Computed values

defect chalcopyrite CdGa$_{2}$S$_{4}$ [#82], at a pressure of 3 GPa / PET-OMAD-S (machine-learned potential) / C$_{44}$: 37.03 GPa / Poisson's ratio (Voigt–Reuss–Hill average): 0.304 / speed of sound (longitudinal, polycrystalline): 4.399 km/s / polycrystalline shear wave velocity: 2.335 km/s / Debye temperature Θ$_{D}$ from the average sound velocity: 282.6 K [lab value: CdGa2S4 (phase not stated) at ambient pressure: Debye temperature 373 K (80 K, calorimetric, effective value from heat capacity at the stated temperature)]
tetragonal TlInSe$_{2}$ [#140] / DFT (LDA) (remark: without LO-TO splitting) / highest Γ-point phonon frequency: 235 cm⁻¹
half-Heusler ScNiSb / GW (G0W0 from PBE) / calculated E$_{gap}$: 0.66 eV [lab value: band gap 0.38 eV (Arrhenius fit of resistivity)]
CdSnSeTe [#156] / DFT-PBEsol / lowest zone-center optical phonon frequency (negative if imaginary): 44.81 cm⁻¹